First-principles data

compound  symmetry  system  theory  result  measured
SnHgCs2  P-62m  -  HSE06  calculated band gap 0.0 eV  -
BiAgCs2Cl6  P4/mmm  -  HSEsol  volume 31 Å³/atom  BiAgCs2Cl6 (Fm-3m): volume 31.43 Å³/atom (293 K, diffraction)
Cr5RbTe6Se2  C2/m  -  r²SCAN fit to orders, mean field  mean-field Curie temperature by the fit to orders 413 K  -
Cu2Tl3O4Br  P4/mmm  -  r²SCAN+rVV10  density 8.90 g/cm³; energy above competing phases 75 meV/atom; cohesive energy 3.57 eV/atom  -
AlTl2F5  P4/mmm  -  r2SCAN  formation energy -2.9 eV/atom  -
CuNiMn2  Fm-3m  -  r2SCAN  volume 13 Å³/atom  -
marshite (CuI)  -  -  r²SCAN+D4  net magnetic moment 0.0 μB/atom  -
CsNiCl3-type CdCsBr3  -  -  PBE  formation energy -1.3 eV/atom  formation enthalpy -743 kJ/mol (powder, 298.1 K, solution calorimetry)
AlZr5Sb3  P63/mcm  -  r2SCAN  formation energy -0.8 eV/atom  -
Cu3MnRu4O12  Im-3  -  r2SCAN  formation energy -1.1 eV/atom  -
In2ZnIr  P63/mmc  -  r2SCAN  volume 18 Å³/atom  -
PbLuAuSe3  C2/m  -  rev-vdW-DF2  density 8.40 g/cm³; energy above competing phases 68 meV/atom  -
GeSiP2  R3m  gap: HSE06, wavelength: 589, thickness: 500  r²SCAN with independent particles and HSE06's gap  electronic permittivity by independent particles 8.83  -
CuCsCl3  P6122  -  r2SCAN  calculated band gap 1.0 eV  CuCsCl3 (hexagonal, P6122): optical gap 2.2 eV (film, 298 K, direct, UV-Vis Tauc plot)
Tc2WSi  Fm-3m  -  HSE06  calculated band gap 0.0 eV  -
Ga3Pt2  P-3m1  -  r2SCAN  density 12.17 g/cm³; energy above competing phases 20 meV/atom; cohesive energy 4.62 eV/atom; states at Fermi level 0.25 per eV per atom  -